First-principles data

HISS run on CuAgCdSnS₂Te₂ (C2, #5) finished: theoretical band gap = 0.97 eV
r2SCAN meta-GGA run on SrCaPdGa (Amm2, #38) finished: electron-phonon coupling constant λ = 0.334, electrons' mean free path at 300 K = 7.675 nm
HSE06 hybrid DFT run on MgCdSn2P2As2 (P1) (remark: without LO-TO splitting) finished: highest zone-center phonon frequency = 355 cm⁻¹
rMGGAC run on GaAl2N3 (Immm), -1.6% uniaxial strain along [010] finished: theoretical smallest direct gap = 4.423 eV [expt.: GaAl2N3 (alloy, P63mc): band gap 4.87 eV (film, optical transmittance and reflectance)]
HSE06 hybrid DFT run on LaIrSiN (P4/nmm, #129) (remark: without LO-TO splitting) finished: highest zone-center phonon frequency = 833 cm⁻¹
AM05 run on Mg3ZnO4 (Cmmm), at 8 GPa finished: volume = 9.2 Å³ per atom
GGA-PBEsol run on zinc silicate (I-42d, #122), at 6 GPa finished: static dielectric constant = 10.4 [expt.: Zn2SiO4 (willemite) at ambient pressure: static permittivity 6.6 (ceramic, millimeter-wave frequency)]
r2SCAN+SOC run on InCu₂Bi (Pmmn, #59) finished: theoretical band gap = 0.00 eV
WC run on Ca₂AgY (P4mm, #99) finished: volume = 30.9 Å³ per atom
GGA-PBEsol run on K₂YBiSe₃S (Pm, #6) finished: mean electronic relative permittivity = 6.820, long-wavelength refractive index (mean over directions) = 2.611
DD-PBE0 run on BaPdO₃ (C2/m, #12) finished: theoretical band gap = 3.33 eV
PBEsol+DMFT run on Co₃RuAl₂ (P4mm, #99) finished: largest lasting moment of a d shell in the paramagnet = 0.814 μB, largest instantaneous moment of a d shell = 1.535 μB, mass enhancement of the quasiparticles = 2.295
DD-RSH-CAM run on ordered Zn₀.₈Hg₀.₂S (R3m, #160) finished: theoretical band gap = 2.39 eV
r2SCAN meta-GGA run on AgGa₃ (P4/mmm, #123) (remark: without LO-TO splitting) finished: highest zone-center phonon frequency = 156 cm⁻¹
TPSS run on Sn2GeSi5 (P3m1), -1.6% biaxial strain in the (0001) plane finished: volume = 23.6 Å³ per atom
r2SCAN+rVV10 run on CdIn2SnN4 (I-42m), on the lattice of CdIn2GeN4 finished: theoretical band gap = 0.00 eV
r2SCAN meta-GGA run on Hf₂TiRu₃Fe₃Si₃ (Imm2, #44) finished: lowest optical phonon at the zone centre (negative if imaginary) = 124.5 cm⁻¹
MACE-MPA-0+D3(BJ) (machine-learned potential) run on indium tantalate (F-43m, #216) finished: formation energy = -2.22 eV per atom
r2SCAN meta-GGA run on CuAl (P4/mmm, #123) finished: volume = 13.0 Å³ per atom [expt.: CuAl (C2/m): volume 14.03 Å³/atom (diffraction)]
SCAN run on Nb₂VWAl₂ (C2/m, #12) (remark: doubtful: it includes the strain energy of another functional's geometry) finished: energy of mixing from NbVAl and NbWAl in the Imma structure = -13.28 meV/atom
DFT-LDA run on ZnInAlSe₂S₂ (C2, #5) finished: highest zone-centre vibration of the computed cell = 439.0 cm⁻¹
GGA-PBEsol run on CsGeTeS2 (P1) (remark: doubtful) finished: mean electronic relative permittivity = 7.490, long-wavelength refractive index (mean over directions) = 2.737
DFT-LDA run on Al2In2P3Sb (Pmm2) (remark: doubtful) finished: mean electronic relative permittivity = 10.92, long-wavelength refractive index (mean over directions) = 3.304
HSE06 hybrid DFT run on iridium monoboride (P6₃/mmc, #194) finished: formation energy = -0.30 eV per atom
r2SCAN meta-GGA run on SrMgZnGa₂ (I-4m2, #119), +1.5% biaxial strain parallel to (110), zero out-of-plane strain finished: mean distance to the nearest neighbour = 2.791 Å, shortest distance from Mg to its first shell of neighbours = 2.725 Å, longest distance from Mg to its first shell of neighbours = 2.725 Å
HSE06 hybrid DFT run on AuAgCuZn (F-43m, #216) finished: density of states within about 0.2 eV of the Fermi level = 0.231 states/eV per atom, mean Fermi velocity = 15.14 10⁵ m/s
r2SCAN meta-GGA run on Rh₄NiIrAl₆ (I4/mmm, #139) finished: lowest optical phonon at the zone centre (negative if imaginary) = 107.1 cm⁻¹
PET-OMAD-S (machine-learned potential) run on Ag2HgZrSTe3 (Cm) finished: lowest optical phonon at the zone centre (negative if imaginary) = 18.27 cm⁻¹
MS-B86bl run on tungsten dioxide (Fm-3m, #225), +1% (001) biaxial strain finished: density of states within about 0.2 eV of the Fermi level = 1.463 states/eV per atom, mean Fermi velocity = 1.923 10⁵ m/s, energy relative to the unstrained cell = 0.901 meV/atom, mean in-plane stress, positive in tension = 2.178 GPa
r2SCAN+D3(BJ)-ATM run on BeCd₃S₄ (P-43m, #215), +1% (001) biaxial strain (remark: without LO-TO splitting) finished: highest zone-center phonon frequency = 459 cm⁻¹
HSE06 hybrid DFT run on K2I2BrCl (P1) finished: volume = 41.1 Å³ per atom
GW (G0W0 from r2SCAN) run on ordered CaHf₀.₅Zr₀.₅O₃ (C2/m, #12) finished: theoretical band gap = 5.00 eV